DFT results

When SO3ClF [P21] is calculated with r2SCAN+D4, the calculated smallest valence-to-conduction band separation at the same k-point is 3.80 eV.
We ran HSE06 on Bi5CuS8 [C2/m] and found that its calculated smallest valence-to-conduction band separation at the same k-point is 0.49 eV and its calculated E_g (with SOC) is 0.19 eV.
We ran HSE06 on Ba₂CaPbF₈ [P4/mmm] and found that its calculated smallest valence-to-conduction band separation at the same k-point is 6.54 eV.
When AgNbCl₆ [P1] is calculated with r2SCAN+rVV10, the calculated smallest valence-to-conduction band separation at the same k-point is 1.83 eV.
When SnBrF [Pnma] is calculated with HSE06, the calculated smallest valence-to-conduction band separation at the same k-point is 3.95 eV.
When LaAlH₆ [R-3m] is calculated with HSE06, the calculated smallest valence-to-conduction band separation at the same k-point is 4.04 eV.
When CsCrI3 [C2/c] is calculated with HSE06, the calculated smallest valence-to-conduction band separation at the same k-point is 2.30 eV.
We ran HSE06 on Cs₃Sn₂Br₉ [P-3m1] and found that its calculated smallest valence-to-conduction band separation at the same k-point is 0.92 eV.
When β-Zn₂P₂O₇ [C2/m] is calculated with HSE06, the calculated smallest valence-to-conduction band separation at the same k-point is 6.46 eV and the density ρ is 4.23 g/cm³. Experimentally, Zn2P2O7 (α, C2/c) has a density of 4.1 g/cm³ (directly measured density).
We ran HSE06 on Li2HgSnTe4 [I-4] and found that its calculated smallest valence-to-conduction band separation at the same k-point is 1.78 eV.
We ran HSE06 on SrMgZn4P4 [C2/m] and found that its calculated smallest valence-to-conduction band separation at the same k-point is 1.52 eV.
When NbOBr₃ [Imm2] is calculated with HSE06, the calculated smallest valence-to-conduction band separation at the same k-point is 2.85 eV.
We ran HSE06 on BiBeHBO₄(OH) [P1] and found that its calculated smallest valence-to-conduction band separation at the same k-point is 5.46 eV.
When antifluorite Be₂C is calculated with HSE06, the calculated smallest valence-to-conduction band separation at the same k-point is 5.17 eV and the density ρ is 2.50 g/cm³. When Be2C (Fm-3m) is measured, the density is 2.44 g/cm³ (given as specific gravity).
When alpha-BaZr(PO₄)₂ is calculated with HSE06, the calculated smallest valence-to-conduction band separation at the same k-point is 6.21 eV.
When CsBi2ClF6 [Pnnm] is calculated with HSE06, the calculated smallest valence-to-conduction band separation at the same k-point is 5.68 eV.
When CsPbClF2 [P4mm] is calculated with HSE06, the calculated smallest valence-to-conduction band separation at the same k-point is 4.31 eV.
We ran rev-vdW-DF2 on GeCl2 [Pnnm] and found that its calculated smallest valence-to-conduction band separation at the same k-point is 2.25 eV.
We ran r2SCAN+rVV10 on TlCl [Pm-3m] and found that its calculated smallest valence-to-conduction band separation at the same k-point is 2.36 eV. Experimentally, it has a smallest direct gap of 3.41 eV (CsCl structure, 4.2 K, X6+ to X6-).
We ran HSE06 on Zr(SO4)2 [P-3m1] and found that its calculated smallest valence-to-conduction band separation at the same k-point is 5.57 eV.
We ran HSE06 on ordered Hg₀.₅Cd₀.₅S [C2/c] and found that its calculated smallest valence-to-conduction band separation at the same k-point is 2.32 eV.
We ran HSE06 on Bi₄O₇ [P2₁] and found that its calculated smallest valence-to-conduction band separation at the same k-point is 1.99 eV and its calculated E_g (with SOC) is 1.71 eV. Experiment gives Bi4O7 (P-1) a band gap of 1.82 eV (powder, UV-vis diffuse reflectance) and a band gap of 1.89 eV (optical gap quoted from earlier work).
We ran HSE06 on Ba₆P₂NCl₃ [C2/m] and found that its calculated smallest valence-to-conduction band separation at the same k-point is 1.79 eV.
We ran HSE06 on ScGaO₃ [P6₃/mmc] and found that its calculated smallest valence-to-conduction band separation at the same k-point is 4.82 eV.